According to WC, MgHgSe2 (P-4m2, tetragonal) (biaxially strained by +2.4% in the (001) plane) has a lowest zone-centre optic mode frequency (negative when imaginary) of 39.33 1/cm.
According to MACE-MPA-0+D3(BJ) (machine-learned potential), GaAlB2As4 (Amm2, orthorhombic) has a lowest zone-centre optic mode frequency (negative when imaginary) of 73.18 1/cm.
At the r²SCAN level, CuF3 (copper(III) fluoride) (R-3c, rhombohedral) (+2.4% (10-10) biaxial strain, out-of-plane dimension fixed) shows a lowest zone-centre optic mode frequency (negative when imaginary) of 78.49 1/cm.
According to PBEsol, InSnSb (P3m1, trigonal) (uniaxial strain ε = -1.5% along [0001]) has a lowest zone-centre optic mode frequency (negative when imaginary) of 86.74 1/cm.
According to r²SCAN, InMoO4F (C2/m, monoclinic) (under uniaxial strain of +3% in the [001] direction, other dimensions fixed) has a lowest zone-centre optic mode frequency (negative when imaginary) of 27.19 1/cm, a direction-averaged optical dielectric constant of 2.861 and a direction-averaged n(0) of 1.692.
According to PBEsol, Mo4Al3Pt (Cmm2) has a lowest zone-centre optic mode frequency (negative when imaginary) of -69.28 1/cm.
At the PBEsol level, Zr2Ir3Cd2 (R-3m, rhombohedral) (uniaxial strain ε = +2.4% along [1-100]) shows a lowest zone-centre optic mode frequency (negative when imaginary) of 67.56 1/cm.
At the PBEsol level, Rb4AlGa3Si2Ge2 (Imm2) shows a lowest zone-centre optic mode frequency (negative when imaginary) of 44.72 1/cm.
According to PET-OMat-S (machine-learned potential), La4SiSeS2 (P2/m, monoclinic) has a lowest zone-centre optic mode frequency (negative when imaginary) of 81.11 1/cm.
According to PBEsol, W2VMo (Fm-3m) has a lowest zone-centre optic mode frequency (negative when imaginary) of 171.1 1/cm.
At the r²SCAN+D3(BJ) level, BFCl2 (Cmcm, orthorhombic) (at a pressure of 3 GPa) shows a lowest zone-centre optic mode frequency (negative when imaginary) of 58.36 1/cm.
At the SevenNet-l3i5 (machine-learned potential) level, Ti3Ir2CuGaAl2 (Amm2) shows a lowest zone-centre optic mode frequency (negative when imaginary) of 69.47 1/cm.
According to r²SCAN, LaYInCd (F-43m, cubic) has a lowest zone-centre optic mode frequency (negative when imaginary) of 88.72 1/cm.
According to PET-MAD-S 1.6+D3(BJ) (machine-learned potential), Al2PAs (R3m, rhombohedral) has a lowest zone-centre optic mode frequency (negative when imaginary) of 89.91 1/cm.
As measured, unstrained Ge3N4 (Fd-3m) has a refractive index of 2.4 (Brillouin scattering combined with laser ultrasonics). At the PBEsol level, cubic spinel germanium(IV) nitride (uniaxial strain ε = +3% along [111]) shows a lowest zone-centre optic mode frequency (negative when imaginary) of 139.7 1/cm, a direction-averaged optical dielectric constant of 7.193, a direction-averaged n(0) of 2.682 and a n_e − n_o of 0.064.
According to rVV10, GaClBrI (P2_1/m, monoclinic) has a lowest zone-centre optic mode frequency (negative when imaginary) of 17.20 1/cm.
At the PBEsol level, RePt5 (Cmmm, orthorhombic) shows a lowest zone-centre optic mode frequency (negative when imaginary) of 97.03 1/cm.
At the HSE06 level, CaPd2Sb (R-3m) shows a lowest zone-centre optic mode frequency (negative when imaginary) of 48.19 1/cm.
At the PBEsol level, BaNa2Y (P4/mmm, tetragonal) (same cell size and shape as BaCa2Y) shows a lowest zone-centre optic mode frequency (negative when imaginary) of 42.92 1/cm.
At the LDA level, CsSr2O6I (R-3, rhombohedral) shows a lowest zone-centre optic mode frequency (negative when imaginary) of 61.90 1/cm.
According to SevenNet-0 (machine-learned potential), LaIr3Zn2 (P6/mmm, hexagonal) has a lowest zone-centre optic mode frequency (negative when imaginary) of -81.51 1/cm.
At the GAM level, CdHg2ZnTe4 (P-4m2) (+2% biaxial strain in the (110) plane) (remark: doubtful: differences from other cells or methods may come from unequal k-meshes, smearings or other settings) shows a lowest zone-centre optic mode frequency (negative when imaginary) of 21.25 1/cm.
At the r²SCAN level, Pb5SnTe6 (C2/m, monoclinic) (biaxially strained by +2.25% in the (100) plane) shows a lowest zone-centre optic mode frequency (negative when imaginary) of -42.64 1/cm.
According to r²SCAN, Cs2CaZn2Se3S (Cm, monoclinic) has a lowest zone-centre optic mode frequency (negative when imaginary) of 46.11 1/cm.
According to r²SCAN, ScZrRhCu (F-43m) (at 6 GPa) has a lowest zone-centre optic mode frequency (negative when imaginary) of 96.78 1/cm.
According to PET-MAD-S 1.6 (machine-learned potential), FrNiH (Cmcm, orthorhombic) has a lowest zone-centre optic mode frequency (negative when imaginary) of 34.20 1/cm.
At the PET-OMAD-S (machine-learned potential) level, In2Ga2AlAs5 (Imm2, orthorhombic) (same cell size and shape as In2Ga2AlSb5) shows a lowest zone-centre optic mode frequency (negative when imaginary) of 50.83 1/cm.
According to r²SCAN, Al3PAs2 (P6_3mc, hexagonal) has a lowest zone-centre optic mode frequency (negative when imaginary) of 48.73 1/cm, an isotropic average of the lattice thermal conductivity tensor at 300 K of 54.51 W/(m·K), a phonon thermal conductivity perpendicular to the c-axis at 300 K of 63.00 W/(m·K), a κ_L along the c axis at 300 K of 37.53 W/(m·K) and a directionally averaged lattice thermal conductivity at 300 K without isotope scattering of 54.51 W/(m·K).
At the PET-MAD-S 1.6+D3(BJ) (machine-learned potential) level, Bi2OS2 (P4/nmm, tetragonal) (biaxially strained by +1% in the (001) plane) shows a lowest zone-centre optic mode frequency (negative when imaginary) of 20.46 1/cm.
According to HSE06, BaSrCa2O2S2 (P3m1, trigonal) has a lowest zone-centre optic mode frequency (negative when imaginary) of 53.31 1/cm.
According to PBEsol, 2H delafossite cuprous aluminate (biaxially strained by -0.8% in the (10-10) plane) has a lowest zone-centre optic mode frequency (negative when imaginary) of 69.85 1/cm.
According to r²SCAN+D3(BJ), LaCl2Br (R-3m, rhombohedral) has a lowest zone-centre optic mode frequency (negative when imaginary) of 41.33 1/cm.